The (10-10) facet of hexagonal molybdenum mononitride (P63/mmc) (thickness t = 9.8 Å) was studied in r²SCAN, where its DOS within ~0.2 eV of E_F equals 0.461 states/eV per atom. A neutral oxygen interstitial in baddeleyite-type TaNO (24-atom simulation cell, with respect to the elemental phases) was studied in PBEsol (remark: doubtful: it includes the strain energy of another functional's geometry), where its E_f equals 1.44 eV. Within r2SCAN+D3(BJ), a sheet of WSTe (R3m) (2 layers) (remark: doubtful) is found to have a CBM depth below vacuum of 3.08 eV. Within PBE, the (100) facet of monoclinic Ti2CSi (P21/m) (thickness t = 4.7 Å) is found to have a mean NN distance of 2.252 Å, a slab thickness between the outermost nuclei of 3.240 Å and a shortest interatomic contact of 2.118 Å. Within SevenNet-l3i5 (machine-learned potential), delafossite AgInO2 (R-3m) is found to have a volume per atom of 15.5 Å3/atom. Experimentally, AgInO2 (R-3m) has a volume of 14.63 Å³/atom (diffraction). A neutral vacant oxygen site (4-fold site) in trigonal lanthanum yttrium oxide (P3m1) (30-atom simulation cell, with respect to the elemental phases) was studied in PBE (remark: doubtful: it includes the strain energy of another functional's geometry), where its E_f equals 6.64 eV. Within rev-vdW-DF2, the (110) facet of rock salt indium phosphide (Fm-3m) (thickness t = 5.9 Å) is found to have an E_vac − E_F of 4.89 eV. Experimentally, InP (F-43m) has a work function of 4.65 eV ((110) face). Within SevenNet-l3i5 (machine-learned potential), tetragonal Co2Cu (I4/mmm) is found to have a lowest optical phonon frequency at Γ (imaginary shown as negative) of 140.1 cm⁻¹. tetragonal ordered AlP0.2As0.8 (I-4) was studied in PBE, where its calculated smallest valence-to-conduction band gap at the same k-point equals 1.885 eV. Within r²SCAN, the (10-10) facet of trigonal InGa5P3As3 (P31m) (thickness t = 18.1 Å) is found to have a VBM depth below vacuum of 5.20 eV. Within PBE+D3(BJ), arsenic incorporated on the selenium sublattice in monoclinic HfTiS2Se2 (P2/m) (25% As-doped) is found to have a DOS within ~0.4 eV of E_F of 0.301 states/eV per atom. Within PBEsol, a neutral phosphorus interstitial in hexagonal tungsten phosphide (P-6m2) (36-atom simulation cell, P-rich chemical potentials) is found to have an E_f of 5.35 eV. orthorhombic Al4BSbAs4 (Imm2) was studied in PBEsol, where its volume per atom equals 21.9 Å3/atom. Within r2SCAN+D3(BJ), a neutral Hf interstitial in Hf4ZrTi3S16 (P-3m1) (24-atom cell) (remark: doubtful) is found to have a total magnetization of the cell of 0.000 μ_B. A neutral vacant oxygen site (next to 1 Nb, 1 Ru and 1 Ti) in orthorhombic TiRu2NbO8 (Cmmm) (24-atom simulation cell, with respect to the elemental phases) was studied in PBEsol (remark: doubtful), where its E_f equals 4.45 eV. Within PBE, the (100) facet of orthorhombic CdSb2 (Pna21) (thickness t = 17.0 Å) is found to have a VBM depth below vacuum of 4.46 eV. Within PBE, a sheet of Pb3Br4Cl2 (remark: doubtful: the cell and its end members may not have kept one structure) is found to have an alloy formation energy referenced to the corresponding PbBr2 and PbCl2 sheets of 0.488 meV atom⁻¹. Within rev-vdW-DF2, a 2D slab of Cr2SOBr2 is found to have a largest atomic spin magnetic moment of 2.995 μ_B. The (11-20) facet of rhombohedral ordered Mg0.4Zn0.6S (R3m) (thickness t = 3.9 Å) was studied in PBEsol, where its surface formation energy equals 0.46 J/m^2. A 2D slab of trigonal ordered In0.5Ga0.5Se (P3m1) (2 monolayers) was studied in PBE+D3(BJ), where its cleaving energy equals 0.31 J/m^2. A 2D slab of W3SeS5 was studied in PBE (remark: doubtful), where its CBM depth below vacuum equals 3.51 eV. The (100) facet of monoclinic Ni2Al5 (C2/m) (thickness t = 4.4 Å) was studied in LDA (remark: doubtful: it includes the strain energy of another functional's geometry), where its surface formation energy equals 1.47 J/m^2. Within PBE, the (010) facet of monoclinic CdZn2SSe2 (Cm) (thickness t = 4.1 Å) is found to have a calculated smallest valence-to-conduction band gap at the same k-point of 2.268 eV. A 2D slab of rhombohedral Bi2Te2Se (R-3m) (3 monolayers) was studied in SevenNet-0+D3(BJ) (machine-learned potential), where its cleaving energy equals 0.39 J/m^2. rhombohedral CdZn4S4Te (R3m) was studied in PBE, where its lattice parameter a equals 4.019 Å, its c equals 49.56 Å, its crystal density equals 4.525 g/cm^3, its mean NN distance equals 2.407 Å and its shortest interatomic contact equals 2.342 Å. Within PET-OMat-S (machine-learned potential), neutral lithium at an interstitial site in monoclinic Y6InAlN8 (C2/m) (32-atom simulation cell, with respect to the elemental phases) is found to have an E_f of 2.52 eV. The (100) surface of Ba2PdO3 (Immm) (7.7 Å film) was studied in r²SCAN, where its surface formation energy equals 1.03 J/m^2. A slab model of the (001) surface of silver chloride (approx. thickness 11 Å, Li instead of the outermost Ag) was studied in revPBE, where its CBM depth below vacuum equals 3.54 eV. The (11-20) surface of wurtzite InSb (P63mc) (7.0 Å film) was studied in PBE+D3, where its CBM depth below vacuum equals 4.09 eV. In experiments on InSb (phase not stated), the electron affinity is 4.59 eV (77 K). Within r²SCAN, the (110) facet of orthorhombic AgTaS3 (Cmcm) (thickness t = 13.2 Å) is found to have a VBM depth below vacuum of 5.78 eV. Within PBEsol, the (11-20) facet of trigonal Cd3Se2Te (P3m1) (thickness t = 4.4 Å) is found to have a mean NN distance of 2.600 Å, a slab thickness between the outermost nuclei of 3.036 Å and a shortest interatomic contact of 2.564 Å. A sheet of Sb2Se2Te (R3m) (1 layer) was studied in PBE (remark: doubtful: it includes the strain energy of another functional's geometry), where its cleaving energy equals -0.02 J/m^2.